{"compound": "ScInN2", "space_group": "Pmmm", "system": "neutral In vacancy (site 1 of 2), 24-atom cell", "method": "DFT-LDA", "remark": "doubtful: the moment doesn't fit the electron count, so bands are partly filled on this k-mesh", "calculated widest gap near the Fermi level [eV]": 1.114, "calculated gap between filled and empty levels [eV]": 0.000}
{"compound": "MgBaO2", "space_group": "P4/nmm", "system": "point defect S_{O} (6-fold site), 1 of 16 replaced", "method": "PBEsol+D3", "calculated widest gap near the Fermi level [eV]": 2.688, "calculated gap between filled and empty levels [eV]": 2.688}
{"compound": "Sn2CaSrO6", "space_group": "Pmn21", "method": "GW (G0W0@r2SCAN)", "calculated widest gap near the Fermi level [eV]": 4.259, "calculated gap between filled and empty levels [eV]": 4.259}
{"compound": "K2CuVS4", "space_group": "Fddd", "method": "PBE0", "calculated widest gap near the Fermi level [eV]": 3.096, "calculated gap between filled and empty levels [eV]": 3.096}
{"compound": "Al4BaO7", "space_group": "Pmn21", "system": "point defect Ga_{Al} (site 2 of 2), 6.25% Ga substitution", "method": "GW (G0W0@r2SCAN)", "calculated widest gap near the Fermi level [eV]": 6.881, "calculated gap between filled and empty levels [eV]": 6.881}
{"compound": "fluorite CaF2", "system": "point defect Ni_{Ca}, 1 of 8 replaced", "method": "HSE06 hybrid DFT", "remark": "doubtful", "calculated widest gap near the Fermi level [eV]": 4.206, "experiment": "undoped CaF2 (Fm-3m): band gap 12.1 eV"}
{"compound": "MnGdGe2O7", "space_group": "Cmme", "system": "point defect Ar_{i}[0], 44-atom supercell", "method": "HSEsol", "calculated widest gap near the Fermi level [eV]": 3.440, "calculated gap between filled and empty levels [eV]": 3.440, "net spin moment of the cell [μB]": 44, "largest spin moment on one atom [μB]": 6.931}
{"compound": "Sn3Ge2SiN8", "space_group": "R3m", "method": "HISS", "calculated widest gap near the Fermi level [eV]": 2.617, "calculated gap between filled and empty levels [eV]": 2.617}
{"compound": "Mo3WSe6Te2", "space_group": "Cm", "system": "point defect Te_{Se}[0] (site 6 of 6), 24-atom supercell", "method": "HSE06 hybrid DFT", "calculated widest gap near the Fermi level [eV]": 1.260, "calculated gap between filled and empty levels [eV]": 1.260}
{"compound": "Ga4PAsSb2", "space_group": "Pmm2", "system": "point defect As_{Ga}[0] (next to 2 P and 2 Sb), 32-atom supercell", "method": "r2SCAN+D3(BJ)", "calculated widest gap near the Fermi level [eV]": 0.358, "calculated gap between filled and empty levels [eV]": 0.358}
{"compound": "ZnLiKO2", "space_group": "C2/m, no. 12", "system": "Zn-site B, substitution level 1/6", "method": "optB88-vdW", "calculated widest gap near the Fermi level [eV]": 2.162, "calculated gap between filled and empty levels [eV]": 0.000}
{"compound": "YBaF5", "space_group": "P4/mmm", "method": "DFT (PBEsol)", "calculated widest gap near the Fermi level [eV]": 6.625, "calculated gap between filled and empty levels [eV]": 6.625}
{"compound": "LiFeC2O6", "space_group": "R-3", "system": "S substituting for O, 1 in 24", "method": "HSE06 hybrid DFT", "remark": "not the ground state", "calculated widest gap near the Fermi level [eV]": 2.301, "calculated gap between filled and empty levels [eV]": 2.301, "net spin moment of the cell [μB]": 20, "largest spin moment on one atom [μB]": 4.220}
{"compound": "ZnSiN2", "space_group": "R3m", "system": "neutral Si-on-Zn antisite, 28-atom cell", "method": "HSE06+D3(BJ)", "calculated widest gap near the Fermi level [eV]": 2.316, "calculated gap between filled and empty levels [eV]": 2.316}
{"compound": "Pb6SSe4Te", "space_group": "P1", "method": "HSE06 hybrid DFT", "calculated widest gap near the Fermi level [eV]": 0.698, "calculated gap between filled and empty levels [eV]": 0.698}
{"compound": "AlGa6P5As2", "space_group": "Cm", "system": "point defect V_{As}[0] (site 2 of 2), 42-atom supercell", "method": "HSE06 hybrid DFT", "calculated widest gap near the Fermi level [eV]": 0.913, "calculated gap between filled and empty levels [eV]": 0.545, "net spin moment of the cell [μB]": 1, "largest spin moment on one atom [μB]": 0.187}
{"compound": "Bi2Ge3O9", "space_group": "P63/m", "system": "Ti substituting for Bi, 1 in 4", "method": "HISS", "remark": "doubtful", "calculated widest gap near the Fermi level [eV]": 4.070}
{"compound": "HgCd5SeTe5", "space_group": "P3m1", "system": "point defect Ga_{Hg}, 1 of 4 replaced", "method": "HSE06 hybrid DFT", "remark": "doubtful: a missing or small moment may come from starting with too little spin, or none", "calculated widest gap near the Fermi level [eV]": 0.703, "calculated gap between filled and empty levels [eV]": 0.000, "net spin moment of the cell [μB]": 0.000, "largest spin moment on one atom [μB]": 0.000}
{"compound": "AgCd2GaS4", "space_group": "Pmn21", "system": "Bi substituting for S (site 3 of 3), 1 in 16", "method": "N12", "remark": "doubtful", "calculated widest gap near the Fermi level [eV]": 0.395, "experiment": "undoped AgCd2GaS4 (Pmn21): band gap 2.15 eV (300 K)"}
{"compound": "InSb2O4Br", "space_group": "P4/mmm", "system": "neutral Sb-on-In antisite, 32-atom cell", "method": "r2SCAN+rVV10", "calculated widest gap near the Fermi level [eV]": 1.261, "calculated gap between filled and empty levels [eV]": 1.261}
{"compound": "SnSi9", "space_group": "Cm", "system": "point defect Al_{Si} (site 4 of 5), 1 of 45 replaced", "method": "r2SCAN+rVV10", "calculated widest gap near the Fermi level [eV]": 0.273, "calculated gap between filled and empty levels [eV]": 0.000}
{"compound": "InGaAl2O6", "space_group": "R-3", "method": "DD-PBE0", "calculated widest gap near the Fermi level [eV]": 6.136, "calculated gap between filled and empty levels [eV]": 6.136}
{"compound": "GeSi3", "space_group": "P-4m2", "method": "HSE06 hybrid DFT", "calculated widest gap near the Fermi level [eV]": 1.014, "calculated gap between filled and empty levels [eV]": 1.014}
{"compound": "HgKC2N2I", "space_group": "Cmcm", "method": "r2SCAN+D4+SOC", "calculated widest gap near the Fermi level [eV]": 2.704, "calculated gap between filled and empty levels [eV]": 2.704}
{"compound": "Li2RbCsSe2", "space_group": "P4mm", "method": "r2SCAN meta-GGA", "calculated widest gap near the Fermi level [eV]": 2.896, "calculated gap between filled and empty levels [eV]": 2.896}
{"compound": "Zn2NBr", "space_group": "Pna21", "system": "P substituting for N, 1 in 8", "method": "HSE06 hybrid DFT", "calculated widest gap near the Fermi level [eV]": 2.802, "calculated gap between filled and empty levels [eV]": 2.802, "experiment": "undoped Zn2NBr (Pna21): band gap 3.28 eV"}
{"compound": "YSeF", "space_group": "P4/nmm", "system": "point defect V_{F}[0], 24-atom supercell", "method": "DFT-LDA", "calculated widest gap near the Fermi level [eV]": 0.590, "calculated gap between filled and empty levels [eV]": 0.000}
{"compound": "Mg2SrN2", "space_group": "P4mm", "system": "point defect Cu_{Mg}, 25% Cu substitution", "method": "r2SCAN meta-GGA", "calculated widest gap near the Fermi level [eV]": 0.340, "calculated gap between filled and empty levels [eV]": 0.304}
{"compound": "BiCu2TlCl6", "space_group": "R-3", "system": "point defect Pb_{Bi}, 1 of 4 replaced", "method": "HSE06 hybrid DFT", "calculated widest gap near the Fermi level [eV]": 2.814, "net spin moment of the cell [μB]": 1, "largest spin moment on one atom [μB]": 0.100}
{"compound": "Al5GaAs6", "space_group": "C222", "system": "point defect B_{Al} (site 1 of 3), 1 of 10 replaced", "method": "DFT (PBEsol)", "calculated widest gap near the Fermi level [eV]": 1.011, "calculated gap between filled and empty levels [eV]": 1.011}
{"compound": "pyrite-type GeN2", "space_group": "Pa-3", "system": "Ni substituting for N, 1 in 16", "method": "evGW0@r2SCAN", "calculated widest gap near the Fermi level [eV]": 1.390, "calculated gap between filled and empty levels [eV]": 1.390}
{"compound": "Zn6Hg2SeS7", "space_group": "Pm", "system": "large pair separation", "method": "r2SCAN+SOC", "calculated widest gap near the Fermi level [eV]": 1.510, "calculated gap between filled and empty levels [eV]": 1.510}